{"compound": "Al2 Cu1 Ni1", "space_group": "No. 225", "method": "MACE-MPA-0 (machine-learned potential)", "volume [Å³/atom]": 12.5}
{"compound": "Ag2 Sb1", "space_group": "No. 129", "method": "PET-OMat-S (machine-learned potential)", "volume [Å³/atom]": 21.5}
{"compound": "F3 N3 Pb2 Zr2", "space_group": "No. 47", "method": "AM05", "volume [Å³/atom]": 14.8}
{"compound": "As2 B3 In1 N2", "space_group": "No. 156", "method": "PBEsol", "volume [Å³/atom]": 12.2}
{"compound": "Ga5P2As3", "space_group": "R3m", "method": "PBE+D3", "volume [Å³/atom]": 22.5}
{"compound": "Zn4S2SeTe", "space_group": "P3m1", "system": "+4.5% uniaxial strain along [0001]", "method": "Stillinger-Weber (force field)", "volume [Å³/atom]": 23.5}
{"compound": "ordered Zr0.25Ti0.75O2", "space_group": "No. 1", "system": "+0.5% isotropic strain within the (001) plane", "method": "rigid-ion Morse (force field)", "remark": "doubtful", "volume [Å³/atom]": 12.3}
{"compound": "wurtzite AlAs", "space_group": "No. 186", "method": "LDA", "volume [Å³/atom]": 22.4, "expt.": "AlAs (F-43m): volume 22.67 Å³/atom (diffraction)"}
{"compound": "ordered Sc0.5In0.5N", "space_group": "No. 166", "method": "PET-OMAD-S+D3(BJ) (machine-learned potential)", "volume [Å³/atom]": 11.6}
{"compound": "Al1 Li4 O6 Ta1", "space_group": "No. 38", "system": "+1.5% isotropic strain within the (100) plane", "method": "PET-MAD-S 1.6 (machine-learned potential)", "volume [Å³/atom]": 10.7}
{"compound": "N5 V2 Zr3", "space_group": "No. 71", "method": "PBEsol", "volume [Å³/atom]": 10.7}
{"compound": "Au2 Gd1 Mg8 Tb1", "space_group": "No. 65", "method": "PBE+U", "volume [Å³/atom]": 23.5}
{"compound": "half-Heusler ScPdSb", "space_group": "F-43m", "method": "PET-OMat-S (machine-learned potential)", "volume [Å³/atom]": 21.6}
{"compound": "Pd", "space_group": "Fm-3m", "method": "PBEsol", "volume [Å³/atom]": 14.5, "expt.": "volume 14.75 Å³/atom (diffraction)"}
{"compound": "ordered Ga0.75Al0.25P", "space_group": "No. 156", "method": "PBE+D3", "volume [Å³/atom]": 20.9}
{"compound": "N6 Nb3 Ta2 Zr1", "space_group": "No. 12", "system": "pressure: 12 GPa", "method": "PET-MAD-S 1.6 (machine-learned potential)", "volume [Å³/atom]": 10.5}